GGA-PBE run on trigonal SnSi2CGe2 [P3m1] finished: enthalpy of formation = 0.5 eV/atom
GGA-PBEsol run on rhombohedral AgAu3O2 [R-3m] finished: enthalpy of formation = 0.0 eV/atom
GGA-PBEsol run on hexagonal tin carbide [P6_3mc], -2.4% uniaxial strain along [1-100], other dimensions held finished: elastic strain energy = 8.302 meV/atom, σ (uniaxial, tension positive) = -6.705 GPa
r²SCAN run on Sn2HfTiO6 [P4/mmm] (remark: doubtful) finished: me* = 0.78 m_e
GGA-PBEsol run on monoclinic copper diphosphide [P2_1/c], +0.8% uniaxial strain along [010] finished: me* = 0.63 m_e
HSE run on orthorhombic Tl2ClI [Amm2], -3% uniaxial strain along [100] finished: calculated direct band gap = 2.396 eV
GGA-PBEsol run on monoclinic In3AlN4 [Pm], +1.5% biaxial strain in the (100) plane, other dimensions held finished: me* = 0.06 m_e
GGA-PBE run on WMoS4, atomically thin sheet, +6% uniaxial strain in its plane, at right angles to a shortest lattice vector finished: electron affinity (EA) = 4.4 eV
LDA run on hexagonal WReTe4 [P-6m2] finished: magnetic moment = 0.0 μB/atom
GGA-PBEsol run on orthorhombic BaSr2Ti3O9 [Cmmm], +1% biaxial strain in the (001) plane finished: elastic strain energy = 2.504 meV/atom, half-trace of the in-plane stress tensor (compression negative) = 3.582 GPa
GGA-PBE run on breithauptite (nickel antimonide) [P6_3/mmc], -1.5% biaxial strain in the (0001) plane finished: unit cell dimension a = 3.910 Å, c lattice constant = 5.228 Å, density = 8.659 g/cm3, nearest-neighbor distance averaged over all atoms = 2.608 Å, smallest first-neighbour distance of antimony = 2.608 Å, maximum first-shell Sb–neighbour separation r_max = 2.608 Å; vs observed: unstrained NiSb (NiAs type, P63/mmc): a = 3.94, c = 5.14 Å; unstrained NiSb (breithauptite, P63/mmc): density 8.74 g/cm³ (X-ray density)
r²SCAN+D3(BJ) run on InS, sheet, +4.5% uniaxial strain along a shortest lattice vector, other dimensions held finished: ionization potential = 6.5 eV
PET-OMAD-S (machine-learned potential) run on trigonal Sn2GePb [P3m1] (remark: without LO-TO splitting) finished: maximum zone-center phonon frequency (no LO-TO splitting) = 198 1/cm
LDA run on orthorhombic VTa2NbC4 [Pmm2], -2.25% uniaxial strain along [100] finished: elastic strain energy = 8.561 meV/atom, σ (uniaxial, tension positive) = -11.71 GPa
r²SCAN run on orthorhombic NbTi3O8 [Pmm2], -2.4% biaxial strain in the (010) plane finished: maximum first-shell Ti–neighbour separation r_max = 2.031 Å, strain along the (010) plane normal = 2.787 %
MACE-MPA-0 (machine-learned potential) run on monoclinic copper stannate [C2/m] finished: volume = 13 Å³ per atom
PET-OMat-S (machine-learned potential) run on rhombohedral K4MoPtF12 [R-3m] finished: volume = 17 Å³ per atom
revPBE run on trigonal Mg3SeTe2 [P-3m1] finished: me* = 0.24 m_e
CHGNet 0.3.0 (machine-learned potential) run on TiAl3-type VPd3 (remark: not the ground state) finished: volume = 15 Å³ per atom; vs observed: volume 14.34 Å³/atom (diffraction)
LDA run on trigonal GeSiP2 [P3m1], at 0.5 GPa (remark: doubtful) finished: orientationally averaged effective hole mass (harmonic average) = 0.431 m_e
r²SCAN run on orthorhombic ScInN2 [Pna2_1] finished: volume = 15 Å³ per atom
GGA-PBE run on rhombohedral antimony (remark: doubtful) finished: DOS within ~0.4 eV of EF = 0.143 states/eV per atom
r²SCAN run on rhombohedral In2GaAlS6 [R3] finished: orientationally averaged effective hole mass (harmonic average) = 0.698 m_e
GGA-PBEsol run on zinc blende iron mononitride [F-43m], +2.4% biaxial strain in the (001) plane finished: DOS within ~0.2 eV of EF = 0.682 states/eV per atom, average Fermi velocity = 3.480 10⁵ m/s, elastic strain energy = 8.134 meV/atom, half-trace of the in-plane stress tensor (compression negative) = 6.279 GPa